According to r²SCAN+rVV10, the (101) surface of SrH4P2O6 (P-1) has a surface energy of 0.36 J m⁻².
Experiment gives PbAlO(BO3) (Pnma) a volume of 11.33 Å³/atom (diffraction). At the r²SCANh level, alpha-PbAlO(BO₃) shows a volume per atom of 11.5 Å³/atom.
According to r²SCAN+D4, MoBr₂Cl₂ (P2/c, monoclinic) has a shear modulus of 7 GPa and a modulus of elasticity in tension of 18 GPa.
At the r²SCAN+rVV10 level, Ba₂SiTe₄ (P2₁/m, monoclinic) shows a calculated electronic band gap of 1.41 eV.
According to DFT (r2SCAN), Ba₆N₃Br₂F (C2/m, monoclinic) has a shear modulus of 15 GPa and a modulus of elasticity in tension of 40 GPa.
At the DFT (r2SCAN) level, the (100) facet of CaLa₂Se₄ (I4̄2d, tetragonal) (another cut) (remark: may be polar) shows a surface energy of 0.90 J m⁻².
According to a test of r²SCAN+U's magnetic order (no splitting calculated), CaFe3Ti4O12 (Im-3) (remark: not an altermagnet) has an average altermagnetic spin splitting (HSE06) of 0.000 eV.
According to r²SCAN+rVV10, Zn5TeSe4 (P3m1) has a shear modulus of 28 GPa and a modulus of elasticity in tension of 73.1 GPa.
According to DFT (r2SCAN), CoGa₂ (P4/mmm, tetragonal) has a calculated electronic band gap of 0.00 eV.
Experiment gives BaSi (Cmcm) a formation enthalpy of -100.2 kJ/mol (powder, Knudsen effusion vapour pressures). According to the learned potential PET-MAD (at r²SCAN's structures), BaSi (Cmcm) has a MLIP formation energy of -0.552 eV/atom, a machine-learned force field energy relative to decomposition products of other compositions of -14 meV per atom and a machine-learned force field (MLFF) pressure in the DFT-optimised unit cell of -0.3 GPa.
At the DFT (r2SCAN) level, lithium metaplumbate (C2/c, monoclinic) shows a shear modulus of 53 GPa and a modulus of elasticity in tension of 132 GPa.
According to DFT (r2SCAN), CaCu₂Zn₉ (I4₁/amd, tetragonal) has a net magnetic moment μ of 0.00 Bohr magnetons per atom.